CuBaSbF [P4/nmm]
functional: r2SCAN+rVV10
heat of formation: -1.9 eV/atom

Ca$_5$Ge$_5$H$_2$Br$_{14}$ [P3m1]
functional: vdW-DF-cx
heat of formation: -1.3 eV/atom

AlZnSbSe [Pmn2$_1$]
functional: DFT-HSE06
heat of formation: -0.6 eV/atom

Tl$_2$Li$_5$ [R$\bar{3}$m]
functional: DFT-PBEsol
heat of formation: -0.3 eV/atom

PtThSi [P6$_3$mc]
functional: DFT-PBEsol
heat of formation: -1.2 eV/atom

Sr$_3$NaSbO$_6$ [R$\bar{3}$c]
functional: DFT-r2SCAN
heat of formation: -2.6 eV/atom

MoAg4Zn5 [P4/mmm]
functional: DFT-r2SCAN
heat of formation: 0.0 eV/atom

ZrSrN$_2$ [P6$_3$/mmc]
functional: DFT-r2SCAN
heat of formation: -1.6 eV/atom

CoKC$_4$O$_4$ [R3]
functional: r2SCAN+rVV10
heat of formation: -0.8 eV/atom

Au2O3 [Fdd2]
functional: r2SCAN+rVV10
heat of formation: -0.2 eV/atom
measured: formation enthalpy -13 kJ/mol, or -0.027 eV per atom (by differential scanning calorimetry)

Ti$_2$Pr$_2$O$_5$S$_2$ [I4/mmm]
functional: DFT-r2SCAN
heat of formation: -3.1 eV/atom

Ga$_2$Ir$_2$La [I4/mmm]
functional: DFT-PBE
heat of formation: -0.7 eV/atom

Al$_3$Au$_2$CuHf$_3$ [P$\bar{6}$2m]
functional: DFT-r2SCAN
heat of formation: -0.6 eV/atom

CuZr$_4$P [I422]
functional: DFT-r2SCAN
heat of formation: -0.7 eV/atom

YSbTe$_4$ [P4mm]
functional: r2SCAN+D4
heat of formation: -0.7 eV/atom

Na3TaO4 [C2/m]
functional: DFT-r2SCAN
heat of formation: -2.5 eV/atom